We ran mBJ on BeOsSi (I4mm) and found that its calculated smallest valence-to-conduction band gap at the same k-point is 1.648 eV.
We ran optB88-vdW on orthorhombic Ir2 Rh1 Ta3 Zr6 (Cmmm) (under biaxial strain of +2.25% in the (100) plane) and found that its density of electronic states g(E) within roughly 0.4 eV on either side of the Fermi level is 0.903 states/eV per atom.
We ran SCAN on MgCdZn2Te4 (I-4) (remark: doubtful: it includes the strain energy of another functional's geometry) and found that its ΔH_mix relative to MgZnTe2 (I-42d) and CdZnTe2 (I-42d) is 0.134 meV/atom.
When GaSb-I is calculated with OFR2, the volume is 28 A^3/atom.
We ran PBEsol on Mg3HgZn2Te6 (P3m1) and found that its Debye temperature derived from elastic moduli is 175.1 K.
We ran PBEsol on trigonal Au1 Cu1 Ge2 Lu2 (P3m1) (remark: doubtful) and found that its bulk resistivity at room temperature is 39 μΩ cm.
When tetragonal Br1 Cl3 Cs1 Mg1 Rb1 (I4mm) (under biaxial strain of +1% in the (001) plane) is calculated with HSE06, the cell parameter a is 5.138 angstrom, the unit-cell parameter c is 17.22 angstrom, the ρ is 3.133 g/cm3, the average distance from each atom to its closest neighbor is 2.825 angstrom, the smallest first-neighbour distance of magnesium is 2.460 angstrom and the maximum distance from Mg to its first-shell neighbors is 2.692 angstrom.
When trigonal Cl6 Cs1 Pb1 Tl1 (P312) is calculated with r2SCAN, the CBM effective mass is 1.92 m_e.
When rhombohedral Al2 Ga1 In2 N5 (R3m) is calculated with rVV10 (remark: doubtful: it includes the strain energy of another functional's geometry), the heat of formation is -0.6 eV/atom.
When AlNbO4 (F-43m) is calculated with mBEEF, the volume is 23 A^3/atom.
When rhombohedral C1 Ga1 O1 Y1 (R-3m) is calculated with PBEsol, the C13 is 96.38 GPa, the C33 is 252.1 GPa, the C44 is 89.10 GPa, the Voigt-Reuss-Hill Poisson ratio ν_VRH is 0.241, the longitudinal wave velocity of the polycrystalline aggregate is 7.061 km s⁻¹ and the transverse elastic wave velocity in the polycrystal is 4.125 km s⁻¹.
When orthorhombic I3 Rb2 Tl1 (Immm) (under biaxial strain of -1.5% in the (001) plane) is calculated with LAK, the calculated electronic band gap is 3.8 eV.
When rhombohedral C5 Si2 Ti1 W2 (R3m) (+1% [0001] uniaxial strain) is calculated with HSE12s+SOC, the calculated electronic band gap is 0.0 eV.
We ran r2SCAN50+SOC on rhombohedral Ag1 Cl4 Li3 (R3m) and found that its calculated electronic band gap is 7.2 eV.
We ran BEEF-vdW on monoclinic C1 Ge3 Si6 (Cm) and found that its heat of formation is 0.2 eV/atom.
When tetragonal B1 Li1 S4 Si1 (I-4) is calculated with DD-RSH-CAM, the calculated electronic band gap is 4.6 eV.
When NbCu2 (Immm) is calculated with PBEsol, the density of electronic states g(E) within roughly 0.2 eV on either side of the Fermi level is 0.445 states/eV per atom and the ⟨v_F⟩ is 4.368 10⁵ m/s.
When fluorite CaF2 (shear strain of +1.12% between the [110] and [001] directions) is calculated with r2SCAN, the E(ε) − E(0) is 0.186 meV/atom and the shear stress is 0.394 GPa.
When tetragonal In1 N4 Sc1 Y2 (P4/mmm) (under biaxial strain of -1.5% in the (001) plane) is calculated with PBEsol, the lowest optical phonon frequency at Γ (imaginary shown as negative) is -219.3 cm⁻¹.
We ran optB88-vdW on L12 ZrAl3 and found that its lowest optical phonon frequency at Γ (imaginary shown as negative) is 189.0 cm⁻¹.
When GaB2As2Sb (I-4m2) is calculated with PET-OMAD-S (machine-learned potential), the heat of formation is 0.1 eV/atom.
We ran PBEsol on Ga2AlAsSb2 (P3m1) (on the lattice of Ga2AlPSb2) (remark: without LO-TO splitting) and found that its highest phonon wavenumber at q = 0 (without LO–TO splitting) is 340 cm⁻¹.
When ScGa2AlN4 (P-4m2) (-1% biaxial strain in the (110) plane) is calculated with r2SCAN, the volume is 12 A^3/atom.
We ran HSE06 on tetragonal Ni1 Si1 Sn2 Sr1 (I4mm) and found that its calculated electronic band gap is 0.0 eV.
When antiperovskite La3AlC is calculated with HSE06, the heat of formation is -0.3 eV/atom.
We ran r2SCAN on tetragonal Ga1 Ge2 Zr1 (I4/mmm) (remark: without LO-TO splitting) and found that its highest phonon wavenumber at q = 0 (without LO–TO splitting) is 203 cm⁻¹.
When trigonal C2 Nb1 Ta1 V2 (P3m1) is calculated with PBEsol (remark: without LO-TO splitting), the highest phonon wavenumber at q = 0 (without LO–TO splitting) is 667 cm⁻¹.
We ran HSE06 on monoclinic Ba1 Pd2 Sn2 (C2/m) (+2.4% [100] uniaxial strain) and found that its density of electronic states g(E) within roughly 0.2 eV on either side of the Fermi level is 0.462 states/eV per atom, its E(ε) − E(0) is 2.499 meV/atom and its σ (uniaxial, tension positive) is 1.112 GPa.
In the lab, Mo (Im-3m) shows a product of resistivity and mean free path of 6.2 10⁻¹⁶ Ω m² (film, 295 K, by Fuchs' model, Fuchs-Sondheimer fit of resistivity against thickness). In the lab, unstrained Mo (Im-3m) shows a plasma energy of 7.46 eV (by Drude fit to optical constants) and a plasma energy of 7.5 eV. We ran PBEsol on body-centered cubic Mo (under biaxial strain of +0.8% in the (111) plane) and found that its density of electronic states g(E) within roughly 0.2 eV on either side of the Fermi level is 0.620 states/eV per atom, its ⟨v_F⟩ is 7.948 10⁵ m/s, its directionally averaged bare plasma frequency is 8.732 eV, its in-plane Drude plasma frequency is 8.734 eV, its Drude plasma energy ħω_p along the c axis is 8.726 eV and its orientationally averaged ρλ figure of merit is 5.936 10⁻¹⁶ Ω m².
We ran r2SCAN on GaAlB2N4 (Pm) and found that its cell parameter a is 4.622 angstrom, its b-axis length is 2.828 angstrom, its unit-cell parameter c is 5.038 angstrom, its ρ is 4.397 g/cm3, its average distance from each atom to its closest neighbor is 1.666 angstrom and its β (conventional cell) is 90.14 °.
We ran PBEsol on CsAgTe (P-6m2) and found that its hole effective mass m_h* harmonically averaged over directions is 0.237 m_e, its Hill-averaged shear modulus G_H is 14.57 GPa, its Hill-averaged Young's modulus is 37.02 GPa, its C11 is 66.07 GPa and its C12 is 31.90 GPa.
When K2Li2TiSe4 (C2/m) is calculated with HSE12 (remark: doubtful), the CBM effective mass is 0.59 m_e.